Crystal & Space group & Case & Functional & Remark & Result & measured \\
\hline
PdNiGe2 & P21/m & - & GGA-PBEsol & - & lowest optical phonon frequency at Γ (imaginary shown as negative) 94.69 cm^-1 & - \\
Au8Ge & I4/mmm & (110) slab, d_slab = 18.5 Å & r²SCAN & - & average nearest-neighbor distance 2.817 Å; vertical distance between the film's topmost and bottommost nuclei 16.65 Å; smallest interatomic separation 2.664 Å & - \\
δ′-Ti2N & - & Nb(Ti), Nb doping level: 5% & r²SCAN & - & DOS near E_F (about ±0.4 eV) 0.466 states/eV per atom & - \\
Mg6SiO8 & Fm-3m & Au(Mg), substitution level 1/12 & r2SCAN+D4 & doubtful & total spin moment per cell 0.500 μB; largest on-site spin moment 0.269 μB & - \\
WRh & Pmma & - & DFT-LDA & - & DOS near E_F (about ±0.2 eV) 0.717 states/eV per atom; average band velocity magnitude at E_F 5.294 10⁵ m/s & - \\
Mg2TaPd9 & P4/mmm & In(Mg), substitution level 1/8 & r²SCAN & - & DOS near E_F (about ±0.4 eV) 0.621 states/eV per atom & - \\
wolframite-type ScNbO4 & - & - & HISS & - & theoretical largest E_g near the Fermi energy 6.052 eV; theoretical ε(lowest unoccupied) − ε(highest occupied) 6.052 eV & band gap = 4.8 eV (monoclinic wolframite-type, powder, UV-vis diffuse reflectance) \\
Cu2Al3 & P-3m1 & (11-20) slab, d_slab = 8.2 Å & EAM (force field) & - & surface energy σ 1.10 J/m^2 & - \\
KCaBrI2 & P21/m & (100) surface, 17.5 Å film & HISS+SOC & doubtful: it includes the strain energy of another functional's geometry & surface energy σ 0.15 J/m^2 & - \\
Sr5N2SeS & Cm & - & DFT-LDA & - & effective mass of electrons 0.25 m_e & - \\
La2BiO2 & I4/mmm & Hf substituting for Bi, 1 in 5 & r²SCAN & - & avg. dopant–NN distance (20 neighbors) 3.889 Å; relative change in volume per atom 5.606 % & - \\
Ag6Al & R-3 & (0001) surface, 9.3 Å film & r2SCAN+SOC & - & DOS near E_F (about ±0.2 eV) 0.298 states/eV per atom & - \\
L21 Rh2NiSn & - & (110) slab, d_slab = 6.5 Å & HSE & doubtful: it includes the strain energy of another functional's geometry & surface energy σ 1.09 J/m^2 & - \\
Ca3Pt4Ga2 & C2/m & - & GGA-PBEsol & doubtful & DOS near E_F (about ±0.2 eV) 0.475 states/eV per atom & - \\
Fe4PdNi5 & Pmmm & (110) surface, 6.1 Å film & DFT-LDA & - & DOS near E_F (about ±0.2 eV) 0.975 states/eV per atom; degree of spin polarisation around E_F -69.90 %; largest on-site spin moment 2.837 μB & - \\
Mg2HfZrRh4 & P4/mmm & Ta substituting for Hf, 1 in 4 & GGA-PBEsol & - & DOS near E_F (about ±0.4 eV) 0.372 states/eV per atom & - \\